First-principles data

With HSE06, we obtain for Ga4TaNb3O16 (C2, No. 5) an avg. distance from Ta to its 6 NNs of 1.994 angstrom and an avg. distance from Nb to its 6 NNs of 1.993 angstrom.
With PBEsol, we obtain for the point defect H(i)^{×} in InGa3P3As (Amm2, No. 38) (supercell size: 32 atoms, reference: pure elements) a defect formation enthalpy ΔHf of 1.64 eV.
With PBEsol, we obtain for SrRh2Ga2 (100) (I4/mmm, No. 139) (film 6.5 angstroms in thickness) an electronic density of states near the Fermi level (within about 0.2 eV) of 0.379 states/eV per atom.
Calculations on SrFeO6I (P312, No. 149) with BLYP (remark: not the ground state) yield a total magnetic moment per atom of 0.56 μ_B/atom.
With r2SCAN, we obtain for BaSiTe3 (P-1) a formation energy of -0.88 eV/atom.
In the lab, Si3N4 (P63/m) shows a volume of 10.39 Å³/atom (200 K, diffraction). Calculations on beta-silicon nitride (P63/m, No. 176) with MACE-MPA-0 (machine-learned potential) yield a cell volume per atom of 10.6 A^3/atom.
Calculations on the (110) surface of VO2 (Cmcm) (4.7 Å film) with HSE06 yield an IP of 7.39 eV.
Calculations on the (010) surface of RuIrCo3 (Imm2) (5.3 Å film) with r2SCAN yield a total magnetic moment per atom of 1.49 μ_B/atom.
Calculations on the point defect Ga(Cd) in Cs2CdS2 (Ibam, No. 72) (sublattice concentration 1/6) with r2SCAN+D4 yield a total magnetic moment per cell of 1 μ_B and a max. atomic spin moment ms of 0.235 μ_B.
Calculations on Sc12TiIn3 (P4/mmm, No. 123) with r2SCAN+SOC yield an electronic density of states near the Fermi level (within about 0.4 eV) of 1.357 states/eV per atom.
Calculations on Mg3SnSTeSe2 (Cm, No. 8) with PBEsol yield a me* of 0.31 m₀.
With MACE-MPA-0 (machine-learned potential), we obtain for SrCa3Pd4 (P4/mmm, No. 123) an elastic stiffness coefficient c44 of 22.68 GPa, a νH of 0.330, a longitudinal wave velocity of the polycrystalline aggregate of 3.740 km/s, a transverse wave speed cT in a polycrystalline solid of 1.884 km/s and a θD from elastic constants of 221.5 K.
Calculations on SrHOI (010) (Pnma, No. 62) (film 10.5 angstroms in thickness) with vdW-DF-cx yield an electron affinity of 1.24 eV.
With HSEsol, we obtain for a two-dimensional structure of FeGeOSe (Pca21, No. 29) (2-layer slab) (remark: not the ground state; doubtful: the cells may differ in a second way, such as a distortion that only some of them made, so their differences needn't come from the stated change) an electron affinity of 3.87 eV.
With PBEsol, we obtain for Ni2Zr3Ge4 (C2/m, No. 12) (remark: without LO-TO splitting) a highest phonon wavenumber at q = 0 (without LO–TO splitting) of 309 cm⁻¹.
With PBEsol, we obtain for Sc5NO5 (100) (C2/m, No. 12) (film 14.0 angstroms in thickness) a WF of 2.14 eV.
With PET-MAD-S 1.6 (machine-learned potential), we obtain for Ag2AlF5 (Immm, No. 71) an incompressibility of 74 GPa.
With r2SCAN+D4, we obtain for a neutral In interstitial in In3Ga4AlN8 (R3m) (48-atom cell, from the pure elements) (remark: doubtful: it includes the strain energy of another functional's geometry) a defect formation enthalpy ΔHf of 5.11 eV.
Calculations on V3SiC (001) (Pnma, No. 62) (film 22.2 angstroms in thickness) with PET-OMAD-S (machine-learned potential) yield a surface formation energy of 2.72 J/m^2.
Calculations on the point defect Ca(Sc) in Sc3IrO6 (R-3, No. 148) (sublattice concentration 1/12) with SOGGA (remark: doubtful: it includes the strain energy of another functional's geometry) yield an energy of substitution of 2.09 eV.
Calculations on the point defect Au(In)^{×} in Au3In4 (I-43d, No. 220) (28-atom host supercell, Au-rich regime) with HSE06 (remark: doubtful: it includes the strain energy of another functional's geometry) yield a defect formation enthalpy ΔHf of 0.02 eV.
With r2SCAN+SOC, we obtain for BaAu2GaSi (100) (P4/nmm, No. 129) (film 6.8 angstroms in thickness) (remark: doubtful: it includes the strain energy of another functional's geometry) a surface formation energy of 0.79 J/m^2.
With r2SCAN, we obtain for the point defect V(Se)^{×} in HgZn3S3Se (R3m, No. 160) (supercell size: 32 atoms, reference: pure elements) a defect formation enthalpy ΔHf of 2.19 eV.
Calculations on LiZrPtGa (F-43m, No. 216) with HSE06 (remark: doubtful: it includes the strain energy of another functional's geometry) yield a formation energy of -1.00 eV/atom.
Calculations on BaSr3N2FBr (P2/m, No. 10) with SevenNet-0+D3(BJ) (machine-learned potential) yield a transverse wave speed cT in a polycrystalline solid of 2.208 km/s and a θD from elastic constants of 259.1 K.
With SevenNet-l3i5 (machine-learned potential), we obtain for the point defect Zn(Sn) in CaPd2Sn (P63/mmc, No. 194) (sublattice concentration 1/8) an energy of substitution of 0.50 eV.
In the lab, LiAlO2 (P41212) shows a volume of 10.43 Å³/atom (345 K, diffraction). With r2SCAN, we obtain for LiAlO2 (lithium aluminum oxide) (R3m, No. 160) a cell volume per atom of 10.0 A^3/atom.
With AM05, we obtain for Na2LiPSe4 (I-4, No. 82) (remark: doubtful: it includes the strain energy of another functional's geometry) a formation energy of -0.77 eV/atom.
Calculations on SrCaSb (I4/mmm, No. 139) with MACE-MPA-0 (machine-learned potential) yield a cell volume per atom of 34.8 A^3/atom.
With HSE06, we obtain for YAgSn (P63mc) an electronic density of states near the Fermi level (within about 0.2 eV) of 0.111 states/eV per atom.
Calculations on MgIn6Sn2 (11-20) (P-3m1, No. 164) (film 7.8 angstroms in thickness) with PBEsol yield a surface formation energy of 0.42 J/m^2.
Calculations on Co2Ni3Pt5Cu6 (P1, No. 1) with PBEsol yield a total magnetic moment per atom of 0.33 μ_B/atom.